## Pd2GeTe6 in P-3m1
DFT-r2SCAN results
atomic volume: 26 Å3/atom

## SnS₂O₆F₂ in P2₁/c
r²SCAN+rVV10 results
atomic volume: 14 Å3/atom
experimental value: volume = 14.92 Å³/atom (diffraction)

## BaAuTl₃ in I4mm
DFT-r2SCAN results
atomic volume: 30 Å3/atom

## Sr7Ti9P4O16 in Amm2
DFT-r2SCAN results
atomic volume: 14 Å3/atom

## CsNbMoN₄ in F-43m
DFT-r2SCAN results
atomic volume: 23 Å3/atom

## HfHg in P4/nmm
DFT-r2SCAN results
atomic volume: 21 Å3/atom

## Li6Ir3Sb in P-31m
DFT-r2SCAN results
atomic volume: 16 Å3/atom

## Ca₂Pt₂Ga in C2/c
DFT-r2SCAN results
atomic volume: 21 Å3/atom